Task: estimate the r²SCAN result for YScCu in P4/nmm.
Answer: mean atomic volume 22.7 A^3/atom

Measurements on CuInO2 (R-3m) find a = 3.292, c = 17.388 Å (delafossite).
Task: estimate the r²SCAN result for delafossite copper indium oxide.
Answer: density 6.388 g/cm^3, ⟨dNN⟩ 1.917 Å, cell length a 3.307 Å, unit-cell edge length c 17.32 Å and avg. NN distance at the In site (6 neighbors) 2.183 Å

Task: estimate the PET-OMat-S (machine-learned potential) result for tetragonal Sc2ZrTiCu8 in I4/mmm.
Answer: compression modulus 114 GPa

Task: estimate the rVV10 result for trigonal HfW2S2Se4 in P3m1.
Answer: lowest Γ-point phonon frequency excluding acoustic modes (imaginary reported as negative) 20.62 cm⁻¹

Q: What does r²SCAN give for Mo2Ge in I4/mcm?
A: The cell length a is 6.028 Å, the unit-cell edge length c is 5.053 Å, the density is 9.570 g/cm^3, the ⟨dNN⟩ is 2.533 Å and the Ge–neighbour distance averaged over the 10 closest atoms is 2.604 Å.

Q: What does PBEsol+SOC give for Sc3Au in Pm-3n?
A: The mean density of states in a window of roughly ±0.2 eV centred on EF is 1.556 states/eV per atom.

Experiment gives AlAs (F-43m) at ambient pressure a band gap of 2.16 eV.
Q: What does MS2 give for wurtzite AlAs in P63mc (at 1 GPa)?
A: The calculated band-gap energy is 2.10 eV.

Q: What does PET-OMat-S (machine-learned potential) give for monoclinic TaNb3As4 in C2?
A: The vt (polycrystal) is 3.155 km/s and the θD from the mean sound velocity is 400.4 K.

Q: What does r2SCANh give for PbCdSSe in P3m1?
A: The calculated Eg^dir is 2.279 eV.

Q: What does r2SCAN+D3(BJ)-ATM give for orthorhombic Ag2AlF5 in Immm (remark: without LO-TO splitting)?
A: The highest-frequency Γ mode without LO–TO splitting is 604 cm⁻¹.

Task: estimate the GGA-PBEsol result for Li3CoO4 in Cmmm (on the lattice of Li3IrO4) (remark: without LO-TO splitting).
Answer: highest-frequency Γ mode without LO–TO splitting 651 cm⁻¹

Q: What does HISS give for tetragonal HfTa2Nb3C6 in P4/mmm?
A: The mean density of states in a window of roughly ±0.4 eV centred on EF is 0.260 states/eV per atom.